DFT results

| crystal | space group | case | theory | result | experimental value |
|---|---|---|---|---|---|
| C₆H₄N₂O | P2₁/c, No. 14 | at 1 GPa | HSE06+D3 | lattice parameter a 7.686 Å; cell length b 5.881 Å; lattice parameter c 11.27 Å; theoretical density 1.566 g cm⁻³; average nearest-neighbor distance 1.147 Å; distance from oxygen to the closest atom in its first coordination shell 1.284 Å | C6H4N2O (P21/c): a = 7.874, b = 6.058, c = 11.628 Å (single crystal, 295 K, single-crystal X-ray diffraction, on the paper's own axes) |
| NbO2 | P21/c | - | DFT-HSE06 | lattice parameter a 5.670 Å; cell length b 4.837 Å; lattice parameter c 5.693 Å; theoretical density 5.963 g cm⁻³; average nearest-neighbor distance 1.945 Å; β (conventional cell) 117.0 deg | NbO2 (tetragonal, I41/a): density = 5.9 g/cm³ (theoretical density) |
| TiSnTaS₆ | P3m1, No. 156 | uniaxial strain ε = -0.5% along [112̄0] | r²SCAN+D3(BJ) | lattice parameter a 3.480 Å; lattice parameter c 17.58 Å; theoretical density 4.878 g cm⁻³; average nearest-neighbor distance 2.478 Å; distance from titanium to the closest atom in its first coordination shell 2.431 Å; distance from Ti to its farthest first-shell neighbor 2.440 Å | - |
| Nb2VNi | Ama2 | +1.6% uniaxial strain along [010] | DFT-r2SCAN | lattice parameter a 4.975 Å; cell length b 7.073 Å; lattice parameter c 6.881 Å; theoretical density 8.106 g cm⁻³; average nearest-neighbor distance 2.521 Å; distance from vanadium to the closest atom in its first coordination shell 2.450 Å | - |
| PtGe₆S₂Se₅ | C2/m, No. 12 | at 0.5 GPa | DFT-PBEsol | lattice parameter a 12.89 Å; cell length b 3.809 Å; lattice parameter c 11.80 Å; theoretical density 6.328 g cm⁻³; average nearest-neighbor distance 2.558 Å; distance from germanium to the closest atom in its first coordination shell 2.556 Å | - |
| SiP₂O₇ | P6₃/m, No. 176 | - | DFT-PBEsol | lattice parameter a 4.739 Å; lattice parameter c 12.05 Å; theoretical density 2.862 g cm⁻³; average nearest-neighbor distance 1.550 Å; distance from phosphorus to the closest atom in its first coordination shell 1.521 Å; distance from P to its farthest first-shell neighbor 1.569 Å | SiP2O7 (AIII, monoclinic, P21/c): density = 3.046 g/cm³ (single crystal, X-ray density, X-ray diffraction) |
| Zr₄N₂O₅ | I4cm, No. 108 | -2% (110) biaxial strain | DFT-r2SCAN | lattice parameter a 10.20 Å; lattice parameter c 9.888 Å; theoretical density 6.115 g cm⁻³; average nearest-neighbor distance 2.138 Å; distance from oxygen to the closest atom in its first coordination shell 2.119 Å; distance from O to its farthest first-shell neighbor 2.327 Å | - |
| IrSi | P2₁/c, No. 14 | - | DFT-r2SCAN | lattice parameter a 4.603 Å; cell length b 4.537 Å; lattice parameter c 5.762 Å; theoretical density 13.26 g cm⁻³; average nearest-neighbor distance 2.395 Å; β (conventional cell) 113.5 deg | IrSi (MnP type, Pnma): density = 13.067 g/cm³ (X-ray density) |
| Au₈Ag₃ | C2/m, No. 12 | -3% (001) biaxial strain | DFT-r2SCAN | lattice parameter a 8.963 Å; cell length b 3.976 Å; lattice parameter c 10.99 Å; theoretical density 16.62 g cm⁻³; average nearest-neighbor distance 2.841 Å; distance from silver to the closest atom in its first coordination shell 2.838 Å | - |
| zeta-Mn₂N | - | - | DFT-r2SCAN | lattice parameter a 4.386 Å; cell length b 5.617 Å; lattice parameter c 4.866 Å; theoretical density 6.864 g cm⁻³; average nearest-neighbor distance 1.943 Å | Mn2N (phase not stated): density = 6.51 g/cm³ (X-ray) |
| YPt₂Ge₂ | I4/mmm, No. 139 | - | DFT-r2SCAN | lattice parameter a 4.332 Å; lattice parameter c 9.857 Å; theoretical density 11.21 g cm⁻³; average nearest-neighbor distance 2.630 Å | - |
| NaYSSe | R3m | - | DFT-PBEsol | lattice parameter a 4.009 Å; lattice parameter c 20.25 Å; theoretical density 3.941 g cm⁻³; average nearest-neighbor distance 2.808 Å | - |
| CuMo8 | I4/mmm | +1% uniaxial strain along [110] | DFT-r2SCAN | lattice parameter a 9.375 Å; lattice parameter c 3.141 Å; theoretical density 10.00 g cm⁻³; average nearest-neighbor distance 2.681 Å; distance from copper to the closest atom in its first coordination shell 2.708 Å; distance from Cu to its farthest first-shell neighbor 2.729 Å | - |
| ZrPtS₄ | P2/m, No. 10 | +1% (100) biaxial strain | r²SCAN+D3(BJ) | lattice parameter a 5.725 Å; cell length b 3.651 Å; lattice parameter c 5.977 Å; theoretical density 5.514 g cm⁻³; average nearest-neighbor distance 2.451 Å; distance from zirconium to the closest atom in its first coordination shell 2.561 Å | - |
| Fe₂Au₆Cu | C2/m, No. 12 | - | DFT-PBEsol | lattice parameter a 8.564 Å; cell length b 4.012 Å; lattice parameter c 8.342 Å; theoretical density 16.27 g cm⁻³; average nearest-neighbor distance 2.679 Å; β (conventional cell) 104.8 deg | - |
| Pb₃Cd₂S₅ | C2/m, No. 12 | - | DFT-HSE06 | lattice parameter a 12.67 Å; cell length b 5.877 Å; lattice parameter c 9.004 Å; theoretical density 6.920 g cm⁻³; average nearest-neighbor distance 2.731 Å; β (conventional cell) 133.9 deg | - |